First-principles data

Within rVV10, VTbO₄ in #141 is found to have an effective isotropic shear modulus μ of 49.0 GPa, an aggregate Young's modulus of 131 GPa, a Poisson coefficient ν in the isotropic approximation of 0.338, a C11 of 248 GPa, a C12 of 47.0 GPa and a C13 of 84.1 GPa. In experiments on it, the C11 is 240 GPa and the C12 is 55 GPa. BaZnP2O7 in P-1 was studied in HSEsol, where its theoretical direct band gap equals 6.55 eV.